DFT results

[PBEsol] Al7Sn (P4/mmm): lowest ω_opt(Γ) (< 0 if imaginary) = 82.83 cm^-1
[SevenNet-l3i5 (machine-learned potential)] Ce3ZrO8 (C2/m), at 5 GPa: lowest ω_opt(Γ) (< 0 if imaginary) = 75.11 cm^-1
[LDA] STeZn2 (P4/mmm): lowest ω_opt(Γ) (< 0 if imaginary) = -118.8 cm^-1
[PBEsol+U+D3(BJ)-ATM] HfS4Ti (P21/m): lowest ω_opt(Γ) (< 0 if imaginary) = 57.07 cm^-1
[SevenNet-0 (machine-learned potential)] Mo3N4Ta3 (P4mm), +1% [110] uniaxial strain, lateral dimensions fixed: lowest ω_opt(Γ) (< 0 if imaginary) = 22.21 cm^-1
[r2SCAN+D3(BJ)] CaFCl (P4/nmm), on the lattice of SrFCl: lowest ω_opt(Γ) (< 0 if imaginary) = 75.99 cm^-1, average ε∞ = 2.746, isotropically averaged refractive index n(λ → ∞) = 1.657, refractive index difference ne − no = -0.026; vs observed: unstrained CaFCl (P4/nmm): refractive index = 1.668 (at 589 nm, in the basal plane)
[optB88-vdW] SSeZr (P3m1), +1.2% uniaxial strain parallel to [11-20]: lowest ω_opt(Γ) (< 0 if imaginary) = 108.7 cm^-1
[rVV10] C (Fmmm), +4.5% shear strain between [010] and [001]: lowest ω_opt(Γ) (< 0 if imaginary) = 861.5 cm^-1
[PBEsol] AlGaSb2 (P3m1): lowest ω_opt(Γ) (< 0 if imaginary) = 40.69 cm^-1
[PW91] CdAs2 (I4122), +2% biaxial strain in the (001) plane: lowest ω_opt(Γ) (< 0 if imaginary) = 50.90 cm^-1
[MACE-MPA-0 (machine-learned potential)] CdGeH2O4 (Pm): lowest ω_opt(Γ) (< 0 if imaginary) = 106.4 cm^-1
[PET-OMat-S (machine-learned potential)] PbSi9 (R3m): lowest ω_opt(Γ) (< 0 if imaginary) = 41.94 cm^-1
[PET-OMat-S (machine-learned potential)] CuNi2Sn (P-6m2): lowest ω_opt(Γ) (< 0 if imaginary) = 132.9 cm^-1
[PBEsol] LiCuF2 (P4/mmm) (remark: doubtful: it relaxed to a cell whose proportions differ from the given one's by over 8%): lowest ω_opt(Γ) (< 0 if imaginary) = -80.40 cm^-1
[PBEsol] AsIn2Sb (P-4m2): lowest ω_opt(Γ) (< 0 if imaginary) = 40.67 cm^-1
[GFN1-xTB (tight binding)] WMoS2Se2 (P-6m2), -3% biaxial strain in the (0001) plane (remark: doubtful: it relaxed to a cell whose proportions differ from the given one's by over 8%): lowest ω_opt(Γ) (< 0 if imaginary) = 28.39 cm^-1